Calculated properties

Compound; Symmetry; Case; Theory; Remark; Result; experiment
(010) monoclinic TlHClBr surface; #8; 10.0 Å film; optB88-vdW; doubtful: it includes the strain energy of another functional's geometry; γ_surf 0.16 J m-2; -
LaFeO3; Pnma; -; HSEsol; -; max. atomic spin moment ms 4.115 μB; ordered moment 4.6 μB (orthorhombic perovskite, for Fe)
tetragonal SnGaAu4Sb2; #139; neutral antisite antimony on the gold sublattice (SbAu) (next to 1 Ga, 4 Sb and 1 Sn), 32-atom cell, from the pure elements; DFT (r2SCAN); doubtful; E_f 0.19 eV; -
tetragonal AgPt6Hf; #123; neutral missing hafnium atom (VHf), 32-atom cell; DFT (r2SCAN); -; "average displacement of first-nearest-neighbor atoms away from the defect site -0.052 Å; max. displacement of host atoms 0.056 Å"; -
rhombohedral germanium monotelluride; #166; two-dimensional (2D) nanosheet, 3 layers; rVV10; -; IP 4.41 eV; -
(110) cubic BiPdCa surface; #216; 4.7 Å film; DFT (r2SCAN); -; workfunction 3.28 eV; -
AgIn2Te3I; P1; neutral In vacancy (next to 4 Te), 28-atom cell, from the pure elements; MACE-MPA-0 (machine-learned potential); -; E_f 2.15 eV; -
hexagonal ordered RbAgSe0.5Te0.5; #187; substitutional copper impurity at the silver site (CuAg) (next to 3 Te), 1 in 8; SevenNet-l3i5 (machine-learned potential); -; substitution energy E_sub 0.03 eV; -
(11-20) rhombohedral AuLiH2 surface; #166; 4.7 Å film; hybrid DFT (HSE06); -; γ_surf 0.30 J m-2; -
Cd5HgSe4Te2; Cm; neutral Te interstitial, 36-atom cell, from the pure elements; r²SCAN+rVV10; doubtful: it includes the strain energy of another functional's geometry; E_f 1.57 eV; -
(0001) hexagonal Rh3V surface; #194; 6.4 Å film; DFT (PBEsol); -; workfunction 5.12 eV; -
trigonal V8Ta3Ti; #156; neutral missing vanadium atom (Va_V) (site 1 of 4), 36-atom cell, from the pure elements; r²SCAN+SOC; -; E_f 2.59 eV; -